According to PBEsol+D3(BJ), AuAsO4 in I-4 has an electron effective mass of 2.26 electron masses. According to HSE06, the (100) surface of Al4PAs2Sb in I-42m (5.7 Å film) has an electron affinity of 4.8 eV. At the PET-MAD-S 1.6 (machine-learned potential) level, C1 Ge4 Si5 in I-4, tetragonal shows a bulk modulus of 96 GPa. According to r2SCAN, Rh1 Sc3(010) in Pnma, orthorhombic (film thickness 12.6 Å) has a work function of 3.0 eV. At the HSE06 level, Hg2Zn2S3Se in Cm shows a shortest distance between two atoms of 2.330 Å. According to r2SCAN+SOC, a neutral vacancy on the Ir sublattice (site 1 of 2) in Ir6 Ta1 Zr1 in P4/mmm, tetragonal (supercell size: 32 atoms) has a density of states within about 0.4 eV of the Fermi level of 0.614 states/eV per atom. According to HSE06, the (10-10) surface of CoNi3 in R-3m (6.4 Å film) (remark: doubtful: it includes the strain energy of another functional's geometry) has a surface energy of 1.6 J/m². According to r2SCAN-L, a neutral Cu-on-Si antisite in LuCu2Si2 in I4/mmm (25-atom cell) has a density of states within about 0.4 eV of the Fermi level of 0.282 states/eV per atom. At the PBEsol level, a Ga substitutional on Ni (11-fold site) in Ge1 Ni2 in P63/mmc, hexagonal (1 out of 24) shows a lattice constant a of 3.993 Å, a lattice constant c of 5.041 Å, a mean distance from the doped site to its 11 nearest neighbours of 2.542 Å and a change in volume per atom of 1.613 %. At the EAM (force field) level, Al1 Pd6 Ti5 in Immm, orthorhombic (remark: doubtful: it relaxed to a cell whose proportions differ from the given one's by over 8%) shows a volume of 16 Å³ per atom. At the r2SCAN+SOC level, a Sb substitutional on Si (site 7 of 11) in C3 Si11 in Cm, monoclinic (1 out of 33) shows a density of states within about 0.4 eV of the Fermi level of 0.141 states/eV per atom. According to BLYP, CuMoO4-III in P-1 (remark: not the ground state) has a largest spin moment on one atom of 0.596 μB. According to PBEsol, tetragonal GdNbO4(101) (film thickness 9.4 Å) has a calculated band gap of 2.9 eV. Measurements on bulk GdNbO4 (monoclinic fergusonite, C2/c) find a band gap of 4.93 eV (powder, UV-vis diffuse reflectance). At the GW (G0W0 from HSE06) level, a P substitutional on S (5-fold site) in Cs1 Li1 Mg1 S2 in C2/m, monoclinic (1 out of 12) shows a calculated gap between filled and empty levels of 2.520 eV. According to EV93, a neutral Au-on-Cu antisite defect in Au1 Cu4 in C2/m, monoclinic (supercell size: 30 atoms) has a density of states within about 0.4 eV of the Fermi level of 0.285 states/eV per atom. At the LDA level, an Au substitutional on Ni (site 2 of 3) in As3 Ni4 Y2 Zn1 in C222, orthorhombic (1 out of 12) (remark: doubtful: it includes the strain energy of another functional's geometry) shows a substitution energy of 1.1 eV.